Calculated properties

triclinic V6O11 in P-1
functional: r2SCAN
enthalpy of formation: -2.66 eV/atom
measured: formation enthalpy -4096.8 kJ/mol, or -2.4977 eV/atom (298 K)

cubic platinum pernitride (PtN2) in Pa-3
functional: HSE06
theoretical min. direct gap: 2.74 eV

monoclinic Na2MgSiO4 in Pc, Va_Si[0], Si-rich
functional: r2SCAN
defect formation enthalpy ΔHf: 14.35 eV

FeVO4 in Cmcm, neutral V vacancy
functional: r2SCAN+U
net magnetic moment of the vacancy supercell relative to the pristine supercell: 1 μB

ScHf3N2 in P63/mmc
functional: r2SCAN
magnetic moment per atom: 0.00 Bohr magnetons per atom

Heusler Co2TiAl in Fm-3m, (331) surface
functional: r2SCAN
work function Φ: 4.01 eV

tetragonal CeMnGe in P4/nmm
functional: r2SCAN
max. atomic moment: 3.80 μB
Js: 0.00 T
magnitude of the spin polarisation P at the Fermi energy: 0.00 %
energy gain of the FM state over the most stable alternative spin configuration: -126 meV per magnetic atom
measured: ordered moment 3.15 μB (for Mn, 2 K, neutron powder diffraction)

Sr3SiO5 in P4/ncc
functional: r2SCAN+U ΔSCF, scaled to measurement
predicted lowest Ce³⁺ 4f → 5d excitation energy: 2.95 eV

monoclinic SrH(OH) in P21/m
functional: HSE06
theoretical min. direct gap: 4.51 eV
theoretical density: 3.07 g/cm³
formation energy with respect to competing phases: 11 meV atom⁻¹

NH4(HF)3F in R3c
functional: HSE06
theoretical min. direct gap: 9.86 eV

pyrite-type CdSe2 in Pa-3, gap: HSE06, wavelength: 589, thickness: 500
functional: r2SCAN+rVV10 with independent particles and HSE06's gap
spread in the absorption edge across light polarizations: 0.00 eV
optical absorption coefficient α at 589 nm: 13.99 per μm
maximum theoretical power conversion efficiency (PCE) of a solar absorber layer 500 nm thick: 23.0 %
IPA optical dielectric constant: 8.40

orthorhombic PbTi2O6 in Pbcn
functional: r2SCAN
theoretical density: 6.54 g/cm³
formation energy with respect to competing phases: 13 meV atom⁻¹
atomization energy per atom: 5.77 eV/atom